HSE06 predicts that Mo3WO12 in P1 (+3% biaxial strain in the (001) plane, other dimensions held) has a calculated minimum direct energy gap of 2.921 eV, an E_strained − E_unstrained of 11.42 meV atom⁻¹ and a mean in-plane stress (negative in compression) of 4.584 GPa. HISS gives Ti3Zn2Ga in P4/mmm (-1.5% biaxial strain in the (001) plane) a lowest zone-center optical phonon frequency (negative if imaginary) of 104.8 1/cm. M06-HF gives CaCd2Sb2 in #164 (at 6 GPa) a calculated minimum direct energy gap of 5.731 eV. PET-MAD-S 1.6 (machine-learned potential) predicts that Ca3SbBr3 in #221 has a bulk modulus B of 31 GPa. SevenNet-l3i5 (machine-learned potential) gives Gd2La2O3N in #6 a bulk modulus B of 147 GPa. Experimentally, Cu2GeS3 (Cc) has a band gap of 1.59 eV (exciton photoluminescence). evGW0@r²SCAN gives monoclinic Cu2GeS3 a calculated minimum direct energy gap of 0.594 eV. GGA-PBEsol gives HfZr2N3 in #187 a lowest zone-center optical phonon frequency (negative if imaginary) of 71.65 1/cm, a basal-plane resistivity due to electron-phonon scattering at 300 K of 30.71 μΩ·cm, a ρc (phonon-limited, 300 K) of 7.917 μΩ·cm, an electron-phonon interaction constant lambda of 0.351 and a mean free path le of conduction electrons at 300 K of 9.270 nm. mBEEF predicts that TaNbRu4Ni2 in #139 has a DOS near EF (about ±0.2 eV) of 0.747 states/eV per atom. MACE-MPA-0 (machine-learned potential) gives V6Mo3Al2Zn in Immm a bulk modulus B of 182 GPa. r²SCAN+rVV10 gives CrAsS4 in #12 a mass density of 3.668 g/cm³, an average nearest-neighbor distance of 2.371 Å, a cell parameter a of 11.61 Å, a b lattice parameter of 3.386 Å, a cell parameter along the c axis of 5.963 Å and a β (conventional cell) of 99.77 degrees. GGA-PBEsol gives Cs2LaBiS4 in #10 a volume of 30.6 Å^3/atom. GGA-PBEsol gives MnPt3Ga2 in #164 (remark: not the ground state) a polycrystalline transverse sound velocity of 1.707 km/s and a Debye temperature derived from elastic moduli of 235.2 K. vdW-DF3-opt1 gives Mg2ScAu in #216 a formation energy from the elements of -0.45 eV per atom. PBEsol+DMFT predicts that MnTe in P63/mmc (remark: not the ground state) has a maximum PM-phase persistent d-shell moment of 3.572 μ_B and a largest unscreened (instantaneous) d-shell local moment of 3.707 μ_B. r²SCAN gives Pd2Au2Sn in #139 (on the lattice of Pd2Au2Al) a DOS near EF (about ±0.2 eV) of 0.322 states/eV per atom, an unscreened plasma energy averaged over polarisation directions of 6.888 eV, an in-plane Drude plasma frequency of 6.909 eV, a c-axis Drude plasma frequency of 6.847 eV, a directionally averaged resistivity–mean free path product of 10.05 10⁻¹⁶ Ω m² and a product of resistivity and electron mean free path in the ab plane of 9.354 10⁻¹⁶ Ω m². r²SCAN gives La2Ru2Zn in #71 a volume of 21.4 Å^3/atom. BEEF-vdW gives PtMn in #221 (remark: not the ground state; without LO-TO splitting) a highest phonon wavenumber at q = 0 (without LO–TO splitting) of 183 1/cm. r²SCAN gives MoCo5 in P-62m (remark: doubtful; without LO-TO splitting) a highest phonon wavenumber at q = 0 (without LO–TO splitting) of 257 1/cm. vdW-DF3-opt1 predicts that Sr2InO3F in P4/nmm has a reciprocal of the direction-averaged inverse hole effective mass of 0.847 m_e. r²SCAN gives Ti2WAl in #123 a cell parameter a of 3.248 Å, a cell parameter along the c axis of 6.103 Å, a mass density of 7.905 g/cm³ and an average nearest-neighbor distance of 2.737 Å. r²SCAN+D3(BJ) predicts that GaAlP2 in #160 has a volume of 20.3 Å^3/atom. RPA@r²SCAN predicts that ScHf2B6 in #191 has a formation energy from the elements of -0.99 eV per atom. GGA-PBEsol predicts that CuHg2AlTeS3 in #1 (remark: doubtful: the gap is so narrow that the bands may be inverted) has an electron effective mass m* of 0.07 m_e. LDA predicts that NiAs-type AlAs in P63/mmc (-2.4% biaxial strain in the (0001) plane) has a DOS near EF (about ±0.2 eV) of 0.230 states/eV per atom, an average electron speed at the Fermi level of 6.272 10⁵ m/s and a mean in-plane stress (negative in compression) of -4.249 GPa. r²SCAN gives Ta4NbWC3 in P3m1 a volume of 13.6 Å^3/atom. GGA-PBEsol predicts that B2CS in #122 has a calculated minimum direct energy gap of 1.174 eV. Measurements on LaTaO4 (monoclinic P21/c) find an electronic permittivity of 4.63 (ceramic, 300 K, infrared reflectivity fit). r²SCAN+D3(BJ)-ATM gives LaTaO4 in I41/a a lowest zone-center optical phonon frequency (negative if imaginary) of 64.78 1/cm, an ε∞ (isotropic average) of 4.167, an isotropically averaged refractive index n(λ → ∞) of 2.041 and an optical anisotropy Δn (ne − no) of -0.035. AK13 predicts that LiBC4As4 in #215 has a reciprocal of the direction-averaged inverse hole effective mass of 3.652 m_e. HSE06 predicts that TaNb2Mo3 in #123 has a bulk modulus B of 241 GPa. AK13 predicts that Hg4STe3 in Amm2 (on the lattice of Cd4STe3) has a calculated VBM–CBM gap of 0.00 eV. r²SCAN gives GaB2P3 in #156 (+1.6% biaxial strain in the (0001) plane) (remark: without LO-TO splitting) a highest phonon wavenumber at q = 0 (without LO–TO splitting) of 764 1/cm. HSE06 gives GaAl4P2As3 in #119 (-1.5% uniaxial strain along [110]) a calculated VBM–CBM gap of 2.00 eV.